wurtzite cadmium selenide, +3% uniaxial strain along [11-20]
functional: HSE06@PBE
theoretical band gap: 1.5 eV
lab value: unstrained CdSe (hexagonal, P63mc): band gap = 1.74 eV

silver ferrite (C2/m, No. 12), on the lattice of NaFeO2
functional: PBEsol
theoretical band gap: 0.0 eV
lab value: unstrained AgFeO2 (3-layer polytype, R-3m): optical gap = 1.82 eV (powder, diffuse reflectance)

potassium chromate (Cmcm, No. 63)
functional: HSEsol
theoretical band gap: 4.5 eV

CuGaF4 (R-3m, No. 166)
functional: PBEsol
theoretical band gap: 0.0 eV